Computed values

Measurements on Fe3B (Pnma) find a = 5.43, b = 6.66, c = 4.45 Å (polycrystal, X-ray and electron diffraction, on the paper's own axes). Measurements on unstrained Fe3B (tetragonal, I-4) find a density of 7.3 g/cm³.
Task: estimate the GGA-PBEsol result for triiron boride [Pnma] (+2% biaxial strain parallel to (010)).
Answer: unit-cell edge length a 5.350 Å, b lattice parameter 6.436 Å, c-axis length 4.406 Å, ρ$_{calc}$ 7.808 g/cm^3, avg. NN distance r$_{NN}$ 2.064 Å and shortest Fe–neighbor distance in the first coordination shell 2.046 Å